Within MS2, MgY₂Se₄ (P6̄m2) (remark: doubtful: it includes the strain energy of another functional's geometry) is found to have a formation energy from the elements of -1.6 eV atom⁻¹.
Within DFT-PBEsol, Ru₂NiGe₂Si (P3m1) (at 6 GPa) is found to have an a-axis length of 4.133 Å, a lattice constant c of 5.115 Å, a theoretical density of 9.526 g/cm³, an avg. NN distance r_NN of 2.483 Å, a shortest Ge–neighbor distance in the first coordination shell of 2.464 Å and a longest Ge–neighbour distance in the first coordination sphere of 2.982 Å.
ordered Cd₀.₅Zn₀.₅Se (P3m1) was studied in PET-OMat-S (machine-learned potential), where its C44 equals 17.25 GPa.
Within DFT-PBEsol, ReVS₂Se₂ (P3m1) (remark: doubtful: it includes the strain energy of another functional's geometry) is found to have a formation energy from the elements of -0.6 eV atom⁻¹.
Within DFT (LDA), Hf₂Pb₃C₃Sn₂ (R3m) (at 6 GPa) is found to have a D(E) averaged from about 0.2 eV below to about 0.2 eV above E_F of 0.504 states/eV per atom.
Sr₂TiSnO₆ (Pmm2) (at 2.5 GPa) was studied in r²SCAN+D3(BJ)-ATM, where its atomic volume equals 12 A^3/atom.
Within SevenNet-0 (machine-learned potential), MgGe₂O₅ (Cmcm) is found to have an atomic volume of 11 A^3/atom.
MgZn₅Se₆ (P3m1) ((101̄0) biaxial strain, ε = -0.8%) was studied in DFT (LDA), where its strain energy equals 1.126 meV/atom and its mean in-plane stress (negative in compression) equals -0.927 GPa.
Within PET-OMat-S (machine-learned potential), Rh₃Cu (Pmmm) is found to have a formation energy from the elements of 0.1 eV atom⁻¹.
Within DFT-PBE, Mn₄CoPtNi₂ (P4mm) is found to have an atomic volume of 13 A^3/atom.
Within DFT-PBEsol, a nanosheet of In₃GaTe₂Se₂ (uniaxial strain of +2% in the sheet plane, transverse to the shortest primitive vector, no Poisson relaxation) is found to have a directionally averaged hole effective mass (harmonic mean) of 2.772 m₀, a strain energy of 1.813 meV/atom and a σ_2D (uniaxial, tensile positive) of 0.980 N/m.
Within GW (G0W0 from PBE), zinc-blende gallium phosphide ((001) biaxial strain, ε = +0.8%) is found to have a theoretical direct band gap of 2.304 eV. When unstrained GaP (zincblende, F-43m) is measured, the smallest direct gap is 2.78 eV (300 K, at zone centre).
Pt₂ZnSn (F4̄3m) was studied in DFT-PBEsol, where its D(E) averaged from about 0.2 eV below to about 0.2 eV above E_F equals 0.496 states/eV per atom and its average v_F equals 6.831 10⁵ m/s.
Sn2S3Se (P3m1) (-2.4% biaxial strain in the (0001) plane) was studied in PBEsol+D3, where its CBM effective mass equals 0.31 m₀.
Within PW91, Ge₂Si (I4/mmm) is found to have an atomic volume of 19 A^3/atom.
A nanosheet of WReS₄ was studied in DFT-PBEsol, where its E_vac − E_F equals 4.4 eV.
Au₂BiAsO₈ (C2) ([100] axis strained uniaxially by +2%) was studied in DFT-PBE, where its CBM effective mass equals 1.54 m₀.
Within r²SCAN+rVV10, RuCo3Ni (R3m) is found to have a magnetic moment per atom of 1.3 μB/atom.
Within DFT-PBE, potassium niobate (Pm3̄m) is found to have a lowest zone-centre optic mode frequency (negative when imaginary) of -233.3 cm^-1.
ZrSnS₄ (P3̄m1) was studied in PET-OMat-S+D3(BJ) (machine-learned potential), where its atomic volume equals 22 A^3/atom.
2H-copper aluminum oxide ((0001) biaxial strain, ε = +1.2%) was studied in DFT-PBE, where its theoretical E_gap equals 2.0 eV.
InAlO₃ (R3c) was studied in DFT-PBE, where its theoretical direct band gap equals 2.507 eV.
WMoIrO9 (P4mm) was studied in PET-OMAD-S (machine-learned potential) (remark: without LO-TO splitting), where its top zone-centre optical mode equals 891 cm^-1.
Within PBE+D3(BJ), NbSSe (P-3m1) is found to have an atomic volume of 20 A^3/atom.
Within vdW-DF-cx, cesium titanium trichloride (P6₃/mmc) ((0001) biaxial strain, ε = -0.5%) (remark: doubtful: the k-mesh, or the interpolation on it, may be too coarse) is found to have a magnetic moment per atom of 0.2 μB/atom.
Within DFT-PBEsol, Mg₃B₂O₆ (Pnnm) ((010) biaxial strain, ε = -0.75%) is found to have an atomic volume of 9 A^3/atom. Experiment gives unstrained Mg3B2O6 (Pnnm) a volume of 9.29 Å³/atom (diffraction).
Within r²SCAN+D3(BJ), Ti₂Sn₂S₅Se₃ (Pm) ([100] axis strained uniaxially by -1.6%) is found to have an a-axis length of 6.258 Å, a cell length b of 3.597 Å, a lattice constant c of 11.92 Å, a theoretical density of 4.520 g/cm³, an avg. NN distance r_NN of 2.499 Å and a shortest Sn–neighbor distance in the first coordination shell of 2.539 Å.
Within SevenNet-l3i5 (machine-learned potential), Mg₆CdZnO₈ (P4/mmm) is found to have an atomic volume of 10 A^3/atom.
Within DFT-PBE, 2H-indium arsenide (remark: without LO-TO splitting) is found to have a top zone-centre optical mode of 203 cm^-1. When InAs (P63mc) is measured, the highest zone-centre phonon is 217.2 cm⁻¹ (nanostructure, 78 K, Raman scattering).
Sc₂InGaS₆ (P6̄m2) was studied in MACE-MPA-0 (machine-learned potential) (remark: without LO-TO splitting), where its top zone-centre optical mode equals 384 cm^-1.
La₂SSe₂ (P6̄m2) ((101̄0) biaxial strain, ε = -1%) was studied in PET-OMat-S+D3(BJ) (machine-learned potential), where its strain energy equals 1.493 meV/atom and its mean in-plane stress (negative in compression) equals -0.715 GPa.
Within DFT-PBEsol, NaTlZn₂F₆ (Pmm2) (at 7.5 GPa) is found to have a longest Tl–neighbour distance in the first coordination sphere of 2.908 Å and a (V − V_0)/V_0 of -7.815 %.